Simulation summary

OFR2 predicts that wurtzite CuH has a shear modulus (isotropic average) of 35.8 GPa, an isotropic Young's modulus of 98.0 GPa, a ν_iso of 0.368, an elastic stiffness c11 of 173 GPa, an elastic stiffness c12 of 103 GPa and an elastic stiffness c13 of 98.0 GPa. DFT-HSE06 predicts that In3AgK2Se6 [C2/c, No. 15] (on the r2SCAN+rVV10 structure) has a computed Eg of 2.10 eV. In experiments on Nb2K4S11 (Pca21), the volume is 25.87 Å³/atom (293 K, diffraction). rev-vdW-DF2 gives Nb2K4S11 [Pca21, No. 29] a cell volume per atom of 25.6 Å³ per atom. DFT-r2SCAN gives Ni2ZrSn [Fm-3m] a formation enthalpy of -0.49 eV/atom. As measured, Ti2Yb2O7 (Fd-3m) has a = 10.03 Å (pyrochlore). BLYP gives pyrochlore Ti2Yb2O7 an a of 10.214 Å. vdW-DF3-opt2 gives dwornikite (NiSO4·H2O) a shear modulus (isotropic average) of 33.4 GPa, an isotropic Young's modulus of 86.7 GPa, a ν_iso of 0.299, an elastic stiffness c11 of 177 GPa, an elastic stiffness c12 of 73.1 GPa and an elastic stiffness c13 of 44.3 GPa. r2SCANh gives Ti2Ga [P63/mmc] a μ_spin(Ti) of 1.36 μB. Experimentally, Nd2Te3 (phase not stated) has a formation enthalpy of -190 kcal/mol, or -1.65 eV/atom (298 K). HSE06, corrected for spin-orbit coupling gives Nd2Te3 [Pnma, No. 62] a formation enthalpy of -1.72 eV/atom. When EuBa2SbO6 (Fm-3m) is measured, the volume is 15.29 Å³/atom (diffraction). DFT (LDA) gives EuBa2SbO6 [Fm-3m, No. 225] a cell volume per atom of 14.8 Å³ per atom. Experiment gives HgIn2Te4 (I-4) a volume of 33.81 Å³/atom (diffraction). vdW-DF2 predicts that defect chalcopyrite HgIn2Te4 [I-4] has a cell volume per atom of 40.6 Å³ per atom. LAK predicts that CuBaTeF [P4/nmm, No. 129] has a cell volume per atom of 24.1 Å³ per atom. BEEF-vdW gives AlB2-type MgB2 (remark: without LO-TO splitting) a maximum zone-center phonon frequency (no LO-TO splitting) of 681 cm-1. Measurements on FeSi2 (Cmce) find a band gap of 0.88 eV (thermal gap extrapolated to 0 K, intrinsic resistivity). LAK gives orthorhombic FeSi2 a computed Eg of 1.23 eV. When CrF3 (R-3c) is measured, the cohesive energy is 4.35 eV per atom (heats of formation). DFT-r2SCAN predicts that CrF3 [R-3c] has a cohesive energy per atom of 4.62 eV/atom. Measurements on KZn4B3O9 (P2/c) find a volume of 12.70 Å³/atom (diffraction). B3LYP predicts that KZn4B3O9 [P2/c, No. 13] has a cell volume per atom of 13.3 Å³ per atom. PBE+U predicts that Mo2K2O7 [P-1, No. 2] has an a of 7.093 Å, a unit cell dimension b of 7.396 Å, a c-axis lattice parameter of 7.742 Å, an angle between the b and c axes of 81.35 °, a lattice parameter β of 69.40 ° and a γ of 85.96 °.